[PET-MAD-S 1.6+D3(BJ) (machine-learned potential)] Lu1 O3 Y1 (space group #161), +1.5% [11-20] uniaxial strain, lateral dimensions fixed: strain energy per atom = 2.599 meV/atom, longitudinal stress in uniaxial tension (+) or compression (−) = 3.936 GPa
[HSE06@PBE] Mg1 O4 Sn1 Zn2 (space group #8), uniaxial [001] strain of +1.5%: calculated Eg^dir = 2.896 eV
[GGA-PBEsol] Ti3CN (space group R-3), on the lattice of Zr3CN: mean NN distance = 2.255 Å, average nearest-neighbor distance at the 4-coordinate Ti site = 2.279 Å
[GGA-PBEsol] CoPtB2 (space group Amm2): mean atomic volume = 9.2 Å³ per atom
[vdW-DF-cx] C2 Hf3 N2 Zr1 (space group #6): calculated E_gap = 0.00 eV
[r²SCAN] LiInCo4Se8 (space group F-43m): elastic modulus C44 = 48.22 GPa, ν_VRH = 0.297, isotropic aggregate VP = 4.601 km/s, S-wave velocity of the polycrystalline material = 2.475 km/s, ΘD (elastic) = 305.4 K
[GGA-PBE] C5 Ge1 Si5 Sn1 (space group #146), (0001)-plane biaxial strain: +2%: εzz (z normal to the (0001) plane) = -0.379 %
[rVV10] In2B3N3As2 (space group R3m), at 6 GPa: mean atomic volume = 12.7 Å³ per atom
[HSE06@PBE] Al1 Ga5 N6 (space group #156), (0001)-plane biaxial strain: +2.4%: calculated E_gap = 3.16 eV
[PET-OMat-S (machine-learned potential)] ordered Cd0.5Hg0.5Te (space group #160), uniaxial [0001] strain of +1.5%: mean atomic volume = 37.0 Å³ per atom
[HSE] S1 Se1 W1, 2D sheet, +1.5% uniaxial strain along the shortest lattice vector, other dimensions fixed: calculated Eg^dir = 2.218 eV
[r²SCAN] Ge1 O8 Ti3 (space group #47), at the lattice parameters of HfTi3O8: average electron effective mass = 0.53 m_e
[PBE+D3(BJ)+SOC] cubic SrF2, (110)-plane biaxial strain: -1%: mean atomic volume = 16.0 Å³ per atom [observed: unstrained SrF2 (Fm-3m): volume 16.26 Å³/atom (diffraction)]
[LAK] LiF (space group F-43m), at 6 GPa: enthalpy relative to the rock-salt phase = 122.5 meV/atom
[rev-vdW-DF2] NbMoSe2S2 (space group P3m1), -1% uniaxial strain along [1-100]: density of states within about 0.2 eV of the Fermi energy = 0.473 states/eV per atom
[DFT-LDA] Cu1 O3 Sn1 Zn1 (space group #99) (remark: doubtful: it relaxed to a cell whose proportions differ from the given one's by over 8%): density of states within about 0.4 eV of the Fermi energy = 0.268 states/eV per atom
[PET-OMAD-S (machine-learned potential)] SnCdSe2 (space group P4/mmm), +2.4% uniaxial strain along [001]: mean atomic volume = 24.5 Å³ per atom
[GGA-PBE] Fe3 Ge1 Zr2 (space group #194), uniaxial [0001] strain of +1%: net magnetic moment μ = 0.69 μ_B/atom
[PW91] LuYZrTa (space group Pmm2), at 2 GPa: density of states within about 0.2 eV of the Fermi energy = 1.016 states/eV per atom, ⟨vF⟩ = 2.477 10⁵ m/s
[PET-OMAD-S (machine-learned potential)] α-PbF2 (space group #62), (001)-plane biaxial strain: +1.2%: mean atomic volume = 16.0 Å³ per atom [observed: unstrained PbF2 (Pnma): volume 16.01 Å³/atom (diffraction)]
[DFT-LDA] Nb1 Se4 V1 (space group #65), +2% biaxial strain in (001), no Poisson relaxation: net magnetic moment μ = 0.00 μ_B/atom
[GGA-PBEsol] B1 Be2 O6 V1 (space group #146) (remark: doubtful): average electron effective mass = 3.43 m_e
[PW91] Co1 Nb1 S4, 2D sheet, +1.5% uniaxial strain along the shortest lattice vector, other dimensions fixed (remark: doubtful: the gap is so narrow that the bands may be crossed or inverted): calculated E_gap = 0.07 eV
[RPBE] ordered InP0.5As0.5 (space group #115): mean atomic volume = 29.3 Å³ per atom